[MACE-MPA-0 (machine-learned potential)] Ge2Si2TiW [C2]: volume = 14.6 Å³ per atom
[optB88-vdW] gallium nitride: volume = 11.9 Å³ per atom; vs experiment: volume = 11.52 Å³/atom (diffraction)
[DFT (PBE)] Fe7Co4Ni3 [P4/mmm], +1% uniaxial strain along [001]: volume = 11.5 Å³ per atom
[DFT (PBEsol)] COTi2 [R-3m], under biaxial strain of +1% in the (11-20) plane: volume = 9.9 Å³ per atom
[WC] Zn2LaTaN4 (zinc lanthanum tantalum nitride) [I-4m2], at 6 GPa: volume = 12.4 Å³ per atom
[rigid-ion Morse (force field)] SnO2 [Pbca]: volume = 12.4 Å³ per atom; vs experiment: SnO2 (P42/mnm): volume = 11.92 Å³/atom (diffraction)
[SevenNet-0 (machine-learned potential)] PdIn [R-3m]: volume = 18.9 Å³ per atom
[DFT (PBEsol)] rhombohedral Ba2BiO6Sb, under biaxial strain of -0.8% in the (10-10) plane: volume = 15.4 Å³ per atom; vs experiment: unstrained Ba2BiO6Sb (R-3): volume = 15.66 Å³/atom (diffraction)
[PET-OMat-S (machine-learned potential)] Sr2HfNbO6 (strontium hafnium niobium oxide) [P4/mmm], uniaxially strained by +2.25% along [001]: volume = 14.1 Å³ per atom
[revPBE] TlAlAs2 (thallium aluminum arsenide) [P4/mmm]: volume = 24.1 Å³ per atom
[DFT (PBEsol)] scotlandite (lead sulfite): volume = 14.5 Å³ per atom; vs experiment: volume = 14.77 Å³/atom (diffraction)
[PET-OMAD-S (machine-learned potential)] CN2Zr3 [C2/m]: volume = 12.1 Å³ per atom